When rutile-type CuF2 (space group P42/mnm) is calculated with LDA (VWN), the magnetic moment is 0.00 μB per atom.

We ran LDA on Ti3Co3Ge2Si (space group P-62m) and found that its magnetic moment is 0.00 μB per atom.

When B1 TbAs is calculated with r2SCAN (remark: doubtful: the cell isn't fully relaxed), the magnetic moment is 3.00 μB per atom.

When Mn2As (space group P4/nmm) (uniaxial [110] strain of -2.4%) is calculated with PBEsol, the magnetic moment is 1.60 μB per atom.

When TiBiFe2O6 (space group R3) (under 3 GPa pressure) is calculated with HSE06 (remark: not the ground state), the magnetic moment is 0.90 μB per atom.

When VMoS2Se2 (space group P-6m2) is calculated with LDA, the magnetic moment is 0.00 μB per atom.

We ran PBE on VNb2TaO8 (space group P2/m) and found that its magnetic moment is 0.23 μB per atom.

When HfWTi2O8 (space group Cmmm) (-3% uniaxial strain along [100]) is calculated with PBEsol, the magnetic moment is 0.11 μB per atom.

When MoReS3Se (space group P3m1) ((0001)-plane biaxial strain: +3.6%) is calculated with PBE, the magnetic moment is 0.07 μB per atom.

We ran LAK on Heusler FeCo2Si ((001)-plane biaxial strain: +1%) and found that its magnetic moment is 1.50 μB per atom. As measured, unstrained FeCo2Si (L2_1 Heusler, Fm-3m) has a saturation moment per atom of 1.492 μB (5 K, SQUID magnetometry).

When SrLi9Co2 (space group P6/mmm) is calculated with PBEsol (remark: doubtful), the magnetic moment is 0.16 μB per atom.

We ran PBE on Pb2HfRuO6 (space group I4mm) and found that its magnetic moment is 0.20 μB per atom.